Simulation summary

compound  symmetry  system  measured  method  remark  result
NbIr3  R-3m  -  NbIr3 (Pm-3m): volume = 14.72 Å³/atom (diffraction)  OFR2  -  volume 14.7 Å³ per atom
SnSc7GeTe2  No. 8  -  -  BEEF-vdW  -  theoretical band gap 0.00 eV
Cu2RuSc8  No. 12  -  -  PET-OMAD-S (machine-learned potential)  without LO-TO splitting  top optical phonon 267 cm⁻¹
MnIr2Al4  -  (0001) film, about 13 Å thick (on the ordered crystal's own axes)  -  HSE03  -  net moment 0.48 μB per atom
caesium hexafluorotitanate  No. 225  (110) surface, t_film = 9.5 Å  -  r²SCAN  -  electron affinity 3.37 eV
SnSr5S6  No. 12  -  -  r²SCAN  doubtful  hole mass (harmonic mean over directions) 1.941 m_e
Zn5Cu6Ge  No. 10  -  -  HSE  -  density of states within about 0.4 eV of the Fermi level 0.200 states/eV per atom
indium(III) antimonide-IV  No. 63  phosphorus-for-antimony substitution (P_{Sb}) (6-fold site), on 1 of 12 sublattice sites  -  r²SCAN  -  density of states within about 0.4 eV of the Fermi level 0.383 states/eV per atom
alpha2-trititanium aluminide  -  copper-for-aluminum substitution (Cu_{Al}), on 1 of 12 sublattice sites  -  TM  doubtful: the moment doesn't fit the electron count, so bands are partly filled on this k-mesh  net spin moment of the cell 1.672 μB; largest spin moment on one atom 0.115 μB
A15 AuNb3  -  yttrium-for-niobium substitution (Y_{Nb}), on 1 of 24 sublattice sites  -  GGA-PBEsol  -  substitution energy 0.36 eV
SnZn8Mg3  No. 156  neutral hydrogen interstitial defect (H_{i}), 36-site supercell  -  HSE  -  density of states within about 0.4 eV of the Fermi level 0.239 states/eV per atom
GaPtGe  No. 216  (110) surface, t_film = 6.3 Å  -  HSE12s+SOC  doubtful  density of states within about 0.2 eV of the Fermi level 0.327 states/eV per atom
Pd5Fe  -  (010)-oriented film, ~11 Å thick  -  HSE03  -  net moment 0.90 μB per atom
Ag3Rb2CsAs2  No. 166  -  -  PET-OMat-S (machine-learned potential)  -  shear modulus (Hill average) 6.80 GPa; Young's modulus (Hill average) 18.05 GPa; elastic constant C11 25.02 GPa; elastic constant C12 9.14 GPa; elastic constant C13 14.73 GPa; elastic constant C33 34.78 GPa
Ga2Co2Sr  -  (100)-oriented film, t ≈ 10 Å, outermost Ga atoms replaced with Cd  -  r²SCAN  doubtful  net moment 0.31 μB per atom
SnPd2Sr5  No. 69  neutral tin-on-palladium antisite (Sn_{Pd}), supercell size: 32 atoms, reference: pure elements  -  r²SCAN+D3(BJ)-ATM  -  defect formation energy -0.41 eV